Simulation summary

BLYP run on InAl4P3As2 in Imm2, -1.2% biaxial strain in the (001) plane finished: calculated smallest direct gap = 1.891 eV
MACE-MPA-0 (machine-learned potential) run on Li2MgCdP2 in P-4m2 finished: volume = 18.5 Å³/atom
GGA-PBEsol run on Pt2CoIn in P4/mmm finished: lowest optical phonon at the zone centre (negative if imaginary) = 90.35 cm⁻¹
r2SCAN0+SOC run on Cd4MgZnSe5Te in Cm, biaxial ε∥ = -1%, (001) plane finished: calculated band gap = 2.45 eV
HSE run on Ti3NbC4 in R-3m finished: density of states within about 0.2 eV of the Fermi level = 0.192 states/eV per atom, shear modulus (Hill average) = 216.5 GPa, Young's modulus (Hill average) = 520.0 GPa, elastic constant C11 = 585.0 GPa, elastic constant C12 = 142.7 GPa, elastic constant C13 = 147.6 GPa [observed: Ti0.75Nb0.25C (alloy, Fm-3m): Young's modulus = 497 GPa (nanoindentation)]
PET-MAD-S 1.6 (machine-learned potential) run on Zr2N2Te in P6_3/mmc, biaxial ε∥ = -1%, (0001) plane finished: volume = 16.5 Å³/atom
GGA-PBEsol run on CaZnSi2N4 in I-4 finished: bulk modulus = 161 GPa
r²SCAN run on InVO4-III, uniaxial strain ε = -1.6% along [100] (remark: without LO-TO splitting) finished: highest zone-center phonon = 943 cm-1 [observed: unstrained InVO4 (Cmcm): highest zone-centre phonon = 918 cm⁻¹ (Raman)]
MACE-MPA-0 (machine-learned potential) run on HfAuAl in P-6m2 finished: elastic constant C44 = 60.73 GPa, Poisson's ratio (Hill average) = 0.302, longitudinal speed of sound in a polycrystal = 4.348 km/s, transverse speed of sound in a polycrystal = 2.317 km/s, elastic Debye temperature = 293.0 K
PET-OMat-S (machine-learned potential) run on ZnIn2SSe3 in P1 finished: formation energy = -0.61 eV/atom
HSE run on Ca3SSe2 in Immm finished: calculated smallest direct gap = 3.781 eV
SevenNet-l3i5 (machine-learned potential) run on ScCuTe2 in P-42_1m finished: volume = 25.4 Å³/atom
MS-PBEl run on Mo2TiSi3 in Amm2, uniaxial strain ε = -0.75% along [010] finished: density of states within about 0.2 eV of the Fermi level = 0.142 states/eV per atom, energy relative to the unstrained cell = 0.866 meV/atom, uniaxial stress, positive in tension = -2.439 GPa
AM05 run on Ba2AuAs in R-3m finished: lowest optical phonon at the zone centre (negative if imaginary) = 62.67 cm⁻¹
r²SCAN run on Cd4ZnHgSe6 in Cm finished: calculated band gap = 0.69 eV
HSE run on Mg2PdPtH8 in C2/m finished: volume = 9.4 Å³/atom